DFT results

Ga2AlInAs3Sb (Cm, monoclinic) was studied in MACE-MPA-0 (machine-learned potential), where its bulk modulus B equals 55 GPa. Within HSE06, PdNi2AgSn2 (Cmmm, orthorhombic) is found to have a cell volume per atom of 17.9 A^3/atom. Within rev-vdW-DF2, Ta2PtAl3 (P63/mmc, hexagonal) (on the lattice of Ta2NiAl3) is found to have a DOS within ~0.4 eV of EF of 0.356 states/eV per atom. Within r²SCAN, AgAl3P2Te2 (P-4m2, tetragonal) is found to have a heat of formation of -0.53 eV per atom. Within HSE06, ZnHgS2 (Pmn21) (+1.5% biaxial strain in the (001) plane) is found to have a lattice parameter a of 4.072 Å, a b-axis length of 7.118 Å, a lattice constant c of 6.661 Å, a volumetric mass density of 5.679 g/cm3, a mean NN distance of 2.420 Å and a shortest Zn nearest-neighbour distance of 2.389 Å. Within PBEsol, KCa2InBr6 (R3, rhombohedral) is found to have a minimum optical phonon frequency ω_min at the Γ point (imaginary modes negative) of 37.48 cm-1, a mean electronic dielectric constant ε∞ of 3.481, a long-wavelength index of refraction (isotropic average) of 1.866 and a birefringence (ne − no) of -0.033. Within PET-OMAD-S (machine-learned potential), GaAl3As4 (Cm, monoclinic) (remark: without LO-TO splitting) is found to have a highest-frequency Γ mode without LO–TO splitting of 368 cm-1. Within r²SCAN, Hf2ZrAl3 (Cmmm) (on the lattice of Hf2ZrIn3) is found to have a minimum optical phonon frequency ω_min at the Γ point (imaginary modes negative) of 109.4 cm-1. ilmenite-type MgGeO3 (R-3) (-1.5% biaxial strain in the (10-10) plane) was studied in HSE06, where its theoretical lowest direct bandgap equals 6.248 eV, its strain energy equals 5.058 meV atom⁻¹ and its direction-averaged in-plane stress σip (positive for tension) equals -5.690 GPa. Experiment gives unstrained MgGeO3 (Pbca) an optical gap of 5.68 eV (polycrystal, 295 K, diffuse reflectance). Cr3PtN (Pm-3m, cubic) was studied in PBEsol+DMFT, where its max. long-lived d moment (PM state) equals 0.914 μB, its largest instantaneous d-shell magnetic moment equals 2.244 μB and its mass enhancement factor equals 1.944. Within DD-r²SCANH, AlN (F-43m) (+2.25% shear strain between [110] and [001]) is found to have a theoretical lowest direct bandgap of 6.373 eV. In experiments on AlN (F-43m), the smallest direct gap is 5.93 eV (film, spectroscopic ellipsometry). Within rev-vdW-DF2, MoN2 (Fd-3m, cubic) is found to have a minimum optical phonon frequency ω_min at the Γ point (imaginary modes negative) of 96.00 cm-1. Within r²SCAN, AuGaSeS (C2, monoclinic) is found to have a mean electronic dielectric constant ε∞ of 6.576 and a long-wavelength index of refraction (isotropic average) of 2.564. Within PBEsol, wurtzite ZnSe (P63mc, hexagonal) (at 4 GPa) is found to have a volumetric strain of -5.294 %. Mg4TaNbN6 (C2, monoclinic) was studied in HISS, where its theoretical energy band gap equals 2.57 eV. SrLaNO (R3m, rhombohedral) was studied in SCAN+rVV10, where its heat of formation equals -2.35 eV per atom.